How well do first-principles methods describe C6H6O4 (P21/m)?

### Volume
| source | value | notes |
|---|---|---|
| r2SCAN+rVV10 | 8.87 Å³/atom | calculated |
| expt. | 9.47 Å³/atom | 293 K, diffraction |